DFT results

Experiment gives PbS0.5Se0.5 (alloy, Fm-3m) a band gap of 0.33 eV (300 K). At the hybrid DFT (HSE06) level, Pb<sub>2</sub>SSe (Pm, #6) shows a calculated widest gap near the Fermi level of 0.642 eV and a calculated gap between filled and empty levels of 0.642 eV.

At the GW (G0W0 from r²SCAN) level, a neutral N interstitial in H2HgNCl (Pmma) (40-atom cell) (remark: doubtful) shows a calculated widest gap near the Fermi level of 2.894 eV.

Experimentally, AgGaO2 (R-3m) has a band gap of 2.38 eV (α, delafossite). According to CAM-B3LYP, alpha-AgGaO2 (R-3m) has a calculated widest gap near the Fermi level of 5.114 eV and a calculated gap between filled and empty levels of 5.114 eV.

At the DFT (LDA) level, a Si atom occupying a Ga lattice site (next to 1 Ga, 1 S and 2 Te) in a sheet of Ga<sub>2</sub>TeS (1 of 16 replaced) shows a calculated widest gap near the Fermi level of 1.307 eV and a calculated gap between filled and empty levels of 0.000 eV.